{"compound": "yttrium orthotantalate (YTaO₄)", "space_group": "#36", "method": "r2SCAN", "enthalpy of formation [eV/atom]": -3.5, "measured": "YTaO4 (M' monoclinic, P2/c): formation enthalpy -2067 kJ/mol, or -3.571 eV/atom (powder, 298 K, oxide melt solution calorimetry with literature oxide enthalpies)"}